DFT results

aluminum tantalate (AlTaO<sub>4</sub>) in P2/c, (001) face, 4.9 Å film / HSE06@PBE / IP 8.02 eV
InAlP2 in P3m1 / HSE06 / calculated smallest direct gap 2.490 eV; vs observed: In0.5Al0.5P (zincblende random alloy, F-43m): smallest direct gap = 2.6 eV (film, low-temperature optical absorption)
SnGe in F-43m / PW91 / average DOS within approximately ±0.4 eV of the Fermi level 0.074 states/eV per atom
HfRu, thin film exposing the (110) face, about 11 Å thick, with Be for the outermost Hf / r2SCAN / WF 4.35 eV
K, (110) film, about 11 Å thick, with Cs for the outermost K / PBE / average distance from each atom to its closest neighbor 4.539 Å / thickness excluding van der Waals radii 8.531 Å / minimum distance d<sub>min</sub> from a substitution site to any atom in the rest of the slab 5.006 Å
Cd<sub>2</sub>PCl, thin film exposing the (11-20) face, about 9 Å thick (on the ordered crystal's own axes), with Bi for the outermost P / r²SCAN+D3(BJ) / IP 4.92 eV
beta-GaSe in P63/mmc, sheet, 1 layer / r²SCAN+D3(BJ) / IP 6.15 eV; vs observed: GaSe (phase not stated): ionisation energy = 5.4 eV
monoclinic InGaO<sub>3</sub> (001) in C2/m, 11.8 Å film / PET-OMat-S (machine-learned potential) / surface formation energy 1.28 J m⁻²